Simulation summary

PBE+D3(BJ) gives AgIn₂Sn₂ (I4mm, No. 107) ((001) in-plane biaxial strain of -0.75%) a density of states within about 0.2 eV of the Fermi level of 0.457 states/eV per atom, an energy relative to the unstrained cell of 0.524 meV/atom and a mean in-plane stress, positive in tension of -0.276 GPa. PBE+D3(BJ) predicts that Na6ZnSn2 (C2/m) (-2.4% biaxial strain in the (010) plane) has a density of states within about 0.2 eV of the Fermi level of 0.084 states/eV per atom. PBE predicts that CoCuMo2 (P4/mmm) (on the lattice of CoCuAl2) has a density of states within about 0.2 eV of the Fermi level of 1.393 states/eV per atom, a mean Fermi velocity of 2.726 10⁵ m/s and a largest spin moment on one atom of 0.001 μB. PBEsol predicts that WP (P-6m2) (at 10 GPa) has a density of states within about 0.2 eV of the Fermi level of 0.366 states/eV per atom and a mean Fermi velocity of 7.051 10⁵ m/s. RPBE gives D022 MoAl₃ a density of states within about 0.2 eV of the Fermi level of 0.787 states/eV per atom and a mean Fermi velocity of 3.019 10⁵ m/s. PBEsol predicts that B1 yttrium monoselenide has a density of states within about 0.2 eV of the Fermi level of 0.495 states/eV per atom, a mean Fermi velocity of 8.501 10⁵ m/s and a melting point of 2305 K. As measured, it has a melting point of 2390 K (polycrystal, visual polythermal analysis). LDA gives Ni (Fm-3m) a density of states within about 0.2 eV of the Fermi level of 1.601 states/eV per atom, a mean Fermi velocity of 2.960 10⁵ m/s, a spin polarisation near the Fermi level of -79.43 % and a largest spin moment on one atom of 0.653 μB. In experiments on it, the ordered moment is 0.6 μB (for Ni, reduced to saturation at 0 K). PBEsol predicts that CaLaPd₄As₄ (C2/m, No. 12) has a density of states within about 0.2 eV of the Fermi level of 0.385 states/eV per atom. r2SCAN gives NbO₂ (niobium dioxide) (I4₁/amd, No. 141) ((001) biaxial strain, ε∥ = -1.5%, ε⊥ = 0) a density of states within about 0.2 eV of the Fermi level of 0.215 states/eV per atom, an energy relative to the unstrained cell of 13.01 meV/atom and a mean in-plane stress, positive in tension of -12.37 GPa. r2SCAN gives ZrTiVN3 (P3m1) (-1% biaxial strain in the (11-20) plane) a density of states within about 0.2 eV of the Fermi level of 0.478 states/eV per atom. PBE predicts that MoReSTe3 (P3m1) has a density of states within about 0.2 eV of the Fermi level of 0.528 states/eV per atom. PBEsol gives NbCo₂Pt (P4/mmm, No. 123) (uniaxial strain ε = +2% along [110]) a density of states within about 0.2 eV of the Fermi level of 0.557 states/eV per atom, a mean Fermi velocity of 3.037 10⁵ m/s, a spin polarisation near the Fermi level of -35.10 %, a largest spin moment on one atom of 0.444 μB, an energy relative to the unstrained cell of 5.616 meV/atom and a uniaxial stress, positive in tension of 6.890 GPa. PW91 gives a nanosheet of TiSSe a density of states within about 0.2 eV of the Fermi level of 0.204 states/eV per atom. PBEsol predicts that RhNiAl₂ (P4/mmm, No. 123) (4.5 GPa) has a density of states within about 0.2 eV of the Fermi level of 0.414 states/eV per atom and a mean Fermi velocity of 4.804 10⁵ m/s. PBEsol predicts that RhCu₃ (Cmme, No. 67) (with the lattice vectors of CoCu₃) has a density of states within about 0.2 eV of the Fermi level of 0.644 states/eV per atom. r2SCAN predicts that NiAgCu₄ (R-3m, No. 166) has a density of states within about 0.2 eV of the Fermi level of 0.438 states/eV per atom. PBE gives La₂RuAlO₆ (Fm-3m, No. 225) a density of states within about 0.2 eV of the Fermi level of 0.418 states/eV per atom. PBE predicts that Ag3Cu2In (P-6m2) (+3% biaxial strain in the (0001) plane) has a density of states within about 0.2 eV of the Fermi level of 0.288 states/eV per atom and a mean in-plane stress, positive in tension of 3.242 GPa. rSCAN gives YTiGe (P4/nmm, No. 129) a density of states within about 0.2 eV of the Fermi level of 0.931 states/eV per atom. LDA gives IrPt3Si4 (Pm) (+2.4% biaxial strain in the (010) plane) a density of states within about 0.2 eV of the Fermi level of 0.251 states/eV per atom. PBEsol predicts that ZnTiSn (P6₃/mmc, No. 194) has a density of states within about 0.2 eV of the Fermi level of 0.833 states/eV per atom, a spin polarisation near the Fermi level of 28.74 % and a largest spin moment on one atom of 0.610 μB. PBE gives TiGeSi (Fdd2, No. 43) ((001) biaxial strain, ε∥ = +1.6%, ε⊥ = 0) a density of states within about 0.2 eV of the Fermi level of 0.376 states/eV per atom, an energy relative to the unstrained cell of 8.771 meV/atom and a mean in-plane stress, positive in tension of 5.532 GPa. PBEsol predicts that AgNi₂Sb (R-3m, No. 166) (4.5 GPa) has a density of states within about 0.2 eV of the Fermi level of 0.517 states/eV per atom. PBE predicts that ordered Sn₀.₃₇₅Si₀.₁₂₅Ge₀.₅ (R3, No. 146) ((0001) biaxial strain, ε∥ = +2%, ε⊥ = 0) has a density of states within about 0.2 eV of the Fermi level of 0.372 states/eV per atom, an energy relative to the unstrained cell of 4.952 meV/atom and a mean in-plane stress, positive in tension of 1.694 GPa.